DFT results

In2W3O12 (Pbcn) by HSE → mean atomic volume 19 Å³ per atom; vs experimental value: volume 18.38 Å³/atom (diffraction)
Ca$_8$La (301) (I4/mmm) by r²SCAN → surface energy per unit area 0.5 J/m2
Zr$_2$Al$_3$ (011) (Fdd2) by r2SCAN+rVV10 → surface energy per unit area 2.2 J/m2
ZnAl$_{10}$O$_{16}$ (R3m) by r2SCAN+rVV10 → bulk modulus B$_0$ 215 GPa
Zr$_6$Co$_{16}$Ge$_7$ (Fm-3m) by r²SCAN → maximum atomic magnetic moment μ$_{max}$ 1.37 Bohr magnetons, saturation magnetization 0.00 T, absolute spin polarisation at the Fermi level 0.00 %, energy by which FM order is favored over the best competing order -43 meV per magnetic atom
Be$_{16}$GeSi$_{15}$As$_{32}$ (I-4) by r2SCANh → magnetic moment 0.0 Bohr magnetons per atom
Cs2GeTe4 (Pnma) by r2SCAN+rVV10 → mass per unit volume 5.09 g/cm³, E$_{hull}$ (compound itself excluded from the hull) -11 meV atom⁻¹, cohesive energy 2.96 eV atom⁻¹; vs experimental value: Cs2GeTe4 (orthorhombic): density 5.06 g/cm³ (single crystal, X-ray density from lattice parameters)
GdMg$_2$Ir (010) (Cmcm) by r²SCAN → surface energy per unit area 0.9 J/m2
LaPt$_2$Si$_2$ (P4/nmm) by r²SCAN → magnetic moment 0.0 Bohr magnetons per atom
MgCu$_{24}$Al$_7$ (Imm2) by r²SCAN → mass per unit volume 7.43 g/cm³, E$_{hull}$ (compound itself excluded from the hull) 6 meV atom⁻¹, cohesive energy 3.94 eV atom⁻¹, electronic density of states at the Fermi level N(E$_F$) 0.30 per eV per atom
rock-salt TiN by MS2 → magnetic moment 0.0 Bohr magnetons per atom
SrCu2Al3 (Cmcm), (110) surface by the study of adsorption in HSE06 (starting from r2SCAN's structures) → hybrid-DFT (HSE06) adsorption energy for *S -2.121 eV
ThGeN (P2$_1$/m) by r²SCAN → bulk modulus B$_0$ 74 GPa
double perovskite Ba$_2$MnMoO$_6$, neutral V$_{Mo}$ defect by r2SCAN+U → M$_{tot}$(with vacancy) − M$_{tot}$(pristine) 0.00 Bohr magnetons
TiFe$_{14}$Al (Cmmm) by r²SCAN (remark: 40% if the elements aren't told apart) → percentage area of the main crystallographic form in the equilibrium habit 24 %
CS2 (Cmce) by r2SCAN+rVV10 → bulk modulus B$_0$ 7 GPa
PrFeGe$_3$ (100) (I4mm) by r²SCAN → workfunction 3.8 eV
Ti$_5$S$_2$ (C2/c) by r²SCAN → elongation of the Wulff shape 1.08, equilibrium crystal shape (ECS) flatness 1.03, percentage area of the main crystallographic form in the equilibrium habit 21.4 %, surface energy weighted by Wulff facet area fractions 1.65 J/m2, energy of formation for a particle 5 nanometres in size -0.770 eV atom⁻¹, sphericity (Wulff construction) 0.96
Ag$_3$AsS$_4$ (Pmn2$_1$) by r2SCAN+rVV10, averaged at 300 K → average hole effective mass 1.56 mₑ
CdTe (P6222) by r2SCAN+rVV10 → mean atomic volume 31 Å³ per atom; vs experimental value: CdTe (F-43m): volume 34.01 Å³/atom (diffraction)
chalcopyrite MgSiAs$_2$ by a search for surface states (r2SCAN+rVV10) (remark: may differ on a face or cut of like energy) → theoretical in-gap extent of unoccupied surface states below the bulk CBM 0.38 eV, theoretical intrusion of filled surface bands into the bulk gap 0.00 eV, theoretical portion of the bandgap spanned by surface states 0.38 eV
Mn$_3$Fe (P1) by r²SCAN → mass per unit volume 6.76 g/cm³, E$_{hull}$ (compound itself excluded from the hull) 97 meV atom⁻¹, cohesive energy 3.49 eV atom⁻¹, electronic density of states at the Fermi level N(E$_F$) 0.72 per eV per atom
Mg$_3$Ag$_2$Cd$_3$ (11-21) (P-62m) by RPBE → E$_{ads}$(H) from RPBE 0.172 eV, adsorption energy of CO calculated with the RPBE functional -0.23 eV, difference in adsorption energy (H minus CO) calculated with the RPBE functional 0.40 eV
ZnMnSi$_2$O$_6$ (C2/c), neutral V$_{O}$ defect, O-rich chemical potentials by r2SCAN+U → defect formation energy 5.4 eV
PbTi3O7 (P21/m) by the study of doping limits (r2SCAN+rVV10, against HSE06's band edges) → depth of the n-type pinning level below the bottom of the conduction band 0.44 eV, Fermi-level limit for hole doping, measured upward from the top of the valence band 0.72 eV
LaRuGe3 (I4mm), (112) surface by r²SCAN → surface energy per unit area 1.2 J/m2
YInO3 (R-3), start: r²SCAN by G₀W₀@r2SCAN → minimum direct G0W0 band gap (r2SCAN starting point) 5.37 eV, G₀W₀/r²SCAN gap difference E$_g$(direct) − E$_g$(fundamental) 0.31 eV
Cs8K8Pb15IrCl48 (P1) by r2SCAN+rVV10 (remark: the magnetic order is undecided) → maximum atomic magnetic moment μ$_{max}$ 0.62 Bohr magnetons, saturation magnetization 0.00 T, energy by which FM order is favored over the best competing order 0.0 meV per magnetic atom
LaMnSi$_2$ (010) (Cmcm) by r²SCAN → surface energy per unit area 1.5 J/m2
RbUO3Br (P21/m) by r2SCAN+rVV10 → rigidity modulus 18 GPa, E 44 GPa
Ba$_4$CaCuSi$_8$B$_4$O$_{28}$ (010) (Fmm2) by r²SCAN (remark: perhaps lowered by a distortion) → surface energy per unit area 1.2 J/m2
PdGe2 (Pnnm), (010) surface by r²SCAN → workfunction 4.5 eV